YMg2Cu9 (P63/mmc): theory against experiment

Band gap
- expt.: 0 eV (a metal, no gap)
- calculated, r²SCAN: 0.00 eV

Debye temperature
- expt.: 320 K (calorimetric, linear fit of C/T against T^2 below 9 K)
- calculated, r²SCAN: 357 K